Calculated properties

With r2SCAN, we obtain for ScInN₂ (C2/m) (remark: doubtful: it includes the strain energy of another functional's geometry) a formation energy of -1.02 eV per atom.
With rev-vdW-DF2, we obtain for BN (boron nitride) (P6̄m2) (uniaxially strained by +3% along [112̄0], zero transverse strain) a calculated band gap of 4.17 eV. In the lab, unstrained BN (P-6m2) shows an optical gap of 6.04 eV (deep-UV cryogenic micro-photoluminescence of the exciton).
Calculations on CaVIn₉ (P6₃/mmc) with PBE yield a lattice constant a of 8.444 Å and a lattice constant c of 9.488 Å.
Calculations on Mg₂Br₃I (P3m1) (-1.5% axial strain in the [112̄0] direction) with GW (G0W0 from PBE) yield a calculated band gap of 4.65 eV.
Calculations on Al₂CoCu (P4/mmm) (+2.4% axial strain in the [110] direction) with PBEsol yield a volume of 12.2 Å³ per atom.
With PBEsol, we obtain for a sheet of CdSnS3 (-0.75% biaxial strain in its plane) a mean distance to the nearest neighbour of 2.541 Å, a height between the outermost atoms of 6.225 Å, a shortest distance from Sn to its first shell of neighbours of 2.591 Å and a longest distance from Sn to its first shell of neighbours of 2.656 Å.
With PBE, we obtain for Ni (Fm-3m) a density of states at the Fermi level of 1.613 states/eV per atom, a mean Fermi velocity of 2.975 10⁵ m/s, a spin polarisation near the Fermi level of -79.43 % and a largest spin moment on one atom of 0.648 μB. In experiments on it, the ordered moment is 0.6 μB (fcc, for Ni, 0 K, neutron diffraction).
Calculations on RbPbI₂Br (Pmmm) (at 8 GPa) with PBEsol yield a mean electron effective mass of 0.22 electron masses.
Calculations on a 2D sheet of Ge₅SiP₆ (ε_biax = +4.8% in plane) with HSE06+D3(BJ) yield a calculated band gap of 1.88 eV.
Calculations on LiNbO₃ (lithium metaniobate) (P2₁/c) (+3% axial strain in the [010] direction) with PBEsol yield a lattice constant a of 6.085 Å, a lattice constant b of 8.433 Å, a lattice constant c of 9.353 Å, a density of 4.092 g/cm³, a mean distance to the nearest neighbour of 1.907 Å and a shortest distance from Li to its first shell of neighbours of 1.907 Å. Measurements on unstrained LiNbO3 (R3c) find a density of 4.64 g/cm³ (298 K).
Calculations on V3Mn (Cmmm) with r2SCAN yield a density of states within about 0.2 eV of the Fermi level of 0.928 states/eV per atom.
With PET-MAD-S 1.6 (machine-learned potential), we obtain for NaAgBr₂ (P4/mmm) a shear modulus (Hill average) of 13.40 GPa, a Young's modulus (Hill average) of 35.64 GPa, an elastic constant C11 of 51.23 GPa, an elastic constant C12 of 31.87 GPa, an elastic constant C13 of 21.35 GPa and an elastic constant C33 of 63.15 GPa.
With PET-MAD-S 1.6+D3(BJ) (machine-learned potential), we obtain for InTe (indium(II) telluride) (C2/m) (remark: doubtful: it relaxed to a cell whose proportions differ from the given one's by over 8%) a shear modulus (Hill average) of 14.32 GPa, a Young's modulus (Hill average) of 35.77 GPa, an energy relative to the P-6m2 structure of 29.02 meV/atom and a Poisson's ratio (Hill average) of 0.248.
With PBEsol, we obtain for tetragonal titanium(II) hydride ((001) plane strained biaxially by +1.6%, remaining dimensions unchanged) a calculated band gap of 0.00 eV. Measurements on unstrained TiH2 (Fm-3m) find a band gap of 0 eV (metallic, no gap).
With HSE06, we obtain for YAl₃N₄ (Cmmm) a calculated smallest direct gap of 2.884 eV.
Calculations on TiO2 (P6222) (at 6 GPa) with HSEsol yield a calculated smallest direct gap of 5.327 eV. In experiments on TiO2 (anatase, I41/amd) at ambient pressure, the smallest direct gap is 3.98 eV (experiment quoted from earlier work).